Calculated properties

BiBa₄AsO₈ (Cmmm), +1.5% uniaxial strain along [100] | PBEsol | volume: 16.5 Å3/atom
LiCuGa2Se2S2 (C2) | HSEsol | volume: 20.3 Å3/atom
Au3Cu (Pm-3m) | LDA | volume: 15.3 Å3/atom; vs observed: volume = 17.07 Å³/atom (diffraction)
In (I4/mmm), +1% uniaxial strain along [001] | PBEsol | volume: 25.5 Å3/atom; vs observed: unstrained In (I4/mmm): volume = 26.14 Å³/atom (diffraction)
Ti2Pt3 (C2/m) | r2SCAN+rVV10 | volume: 15.2 Å3/atom
GaMnLa (P4/nmm) | SevenNet-0 (machine-learned potential) (remark: not the ground state) | volume: 22.6 Å3/atom
Ni₄LuY₃Sb₄ (P4̄3m) | PET-OMat-S (machine-learned potential) | volume: 21.1 Å3/atom
zircon-type VYO₄ | LDA | volume: 12.8 Å3/atom; vs observed: volume = 13.28 Å³/atom (diffraction)
Ba4Sn3GeO12 (P1) | MACE-MPA-0 (machine-learned potential) | volume: 18.9 Å3/atom
Zn₂Cd₂LaBa (P3̄m1) | PET-OMAD-S (machine-learned potential) | volume: 26.8 Å3/atom
Sr2CaO3 (P-3m1), -0.5% biaxial strain in the (0001) plane | rigid-ion Morse (force field) | volume: 15.7 Å3/atom
AgLaSr₂F₈ (I4/mmm) | r2SCAN | volume: 16.1 Å3/atom
Mg₂GeO₄ (Imma) | r2SCAN+D3(BJ)-ATM | volume: 10.2 Å3/atom; vs observed: Mg2GeO4 (Fd-3m): volume = 10.01 Å³/atom (diffraction)
Sc₂RbCl₇ (Cmmm) | PBEsol | volume: 25.7 Å3/atom
Cu₃AsS₄ (P4̄3m) | PET-MAD-S 1.6 (machine-learned potential) | volume: 18.2 Å3/atom; vs observed: Cu3AsS4 (Pmn21): volume = 18.37 Å³/atom (diffraction)
ordered Hf₀.₅Zr₀.₅Mo₂ (F4̄3m) | PET-OMat-S (machine-learned potential) | volume: 18.2 Å3/atom
ordered RbAuSe₀.₅Te₀.₅ (Amm2) | r2SCAN | volume: 35.9 Å3/atom
Al₂B₂P₃Sb (R3m) | HSE06 | volume: 17.6 Å3/atom
ordered Mo₀.₂₅W₀.₇₅ (Immm), +1% biaxial strain in the (010) plane | SCAN+rVV10 | volume: 15.8 Å3/atom
BiCdNa (F4̄3m) | HSE06 | volume: 30.1 Å3/atom
spinel V₂MgO₄, -1.6% uniaxial strain along [001] | r2SCAN (remark: not the ground state) | volume: 10.6 Å3/atom; vs observed: unstrained V2MgO4 (Fd-3m): volume = 10.66 Å³/atom (diffraction)
SnSi₂Ge₃ (P3m1) | MS0 | volume: 23.6 Å3/atom
W₅Nb₄ (P3̄m1) | optB88-vdW | volume: 16.9 Å3/atom
ordered Sr₂SBr₀.₅Cl₁.₅ (Cm) | PET-MAD-S 1.6 (machine-learned potential) | volume: 31.1 Å3/atom
CaAgAsS₄ (I4̄) | PBEsol | volume: 24.2 Å3/atom
BaAuNaTeSe (P2), -2.4% uniaxial strain along [010] | PBEsol | volume: 31.6 Å3/atom
wurtzite AlAs (P63mc), at 4 GPa | r2SCAN | volume: 21.8 Å3/atom; vs observed: AlAs (F-43m) at ambient pressure: volume = 22.67 Å³/atom (diffraction)
ordered In₀.₅Al₀.₅As₀.₅P₀.₅ (P4̄m2) | PBEsol | volume: 24.0 Å3/atom
PbNa₂GeTe₄ (I4̄2m) | LDA | volume: 29.0 Å3/atom
HgTe (F-43m) | N12-SX | volume: 35.5 Å3/atom; vs observed: volume = 33.85 Å³/atom (diffraction)
Zn₃Cd₃S₄Te₂ (P3m1) | PBEsol | volume: 24.8 Å3/atom
Al₃NAs₂ (I4̄m2) | PET-OMat-S+D3(BJ) (machine-learned potential) | volume: 17.6 Å3/atom